Computed values

Formula & Symmetry & lab value & Functional & Remark & Formation energy per atom [eV per atom] \\
\hline
Rb$_3$InI$_4$ & Cmmm, no. 65 & - & r²SCAN & - & -1.5 \\
In6AsP3Sb2 & P1 & - & PET-MAD-S 1.6+D3(BJ) (machine-learned potential) & - & -0.3 \\
Ca$_4$LaY$_3$Zn$_4$ & Cm, no. 8 & - & r²SCAN & - & -0.2 \\
SnSiGe$_5$C & Pm, no. 6 & - & PET-MAD-S 1.6 (machine-learned potential) & - & 0.3 \\
Ag2InBS4 & I-4 & - & WC & - & -0.4 \\
Ti4WV3C4 & R3m & - & r²SCAN & - & -0.6 \\
MoRu$_5$Al$_4$ & P4/mmm, no. 123 & - & PET-MAD-S 1.6 (machine-learned potential) & - & -0.6 \\
TiRu$_2$Ni & P4/mmm, no. 123 & - & MACE-MPA-0 (machine-learned potential) & - & -0.3 \\
La$_2$Sb & P4/nmm, no. 129 & La2Sb (I4/mmm): formation enthalpy -293.8 kJ/mol (300 K, direct-reaction isoperibol calorimetry) & vdW-DF-cx & doubtful: it includes the strain energy of another functional's geometry & -0.9 \\
NbSi$_4$C$_5$ & P3m1, no. 156 & - & OFR2 & - & -0.1 \\
Ga$_3$AlPAs$_3$ & Pmm2, no. 25 & - & WC & doubtful: it includes the strain energy of another functional's geometry & -0.4 \\
CaMgTi$_4$O$_8$ & Amm2, no. 38 & - & SOGGA11 & - & -2.5 \\